Task: estimate the LDA result for In$_2$O$_3$ (indium oxide) (space group R$\bar{3}$).
Answer: calculated minimum direct energy gap 1.120 eV
Measurements on In2O3 (cubic bixbyite, Ia-3) find a band gap of 2.9 eV.

Task: estimate the WC result for PbCsBr$_2$Cl (space group P4/mmm) ((100) biaxial strain, ε = +1.6%).
Answer: calculated minimum direct energy gap 1.588 eV
In experiments on unstrained PbCsBr2Cl (alloy, Pnma), the band gap is 2.59 eV.

Q: What does HSE06 give for ordered MgTe$_{0.25}$Se$_{0.25}$S$_{0.5}$ (space group Cm)?
A: The calculated minimum direct energy gap is 2.891 eV.

Q: What does PBE+D3(BJ) give for ordered CsPbCl$_{1.5}$Br$_{1.5}$ (space group P$\bar{4}$m2) (P = 2 GPa)?
A: The calculated minimum direct energy gap is 1.402 eV.
Experiment gives CsPbCl1.5Br1.5 (alloy, Pnma) at ambient pressure a band gap of 2.72 eV.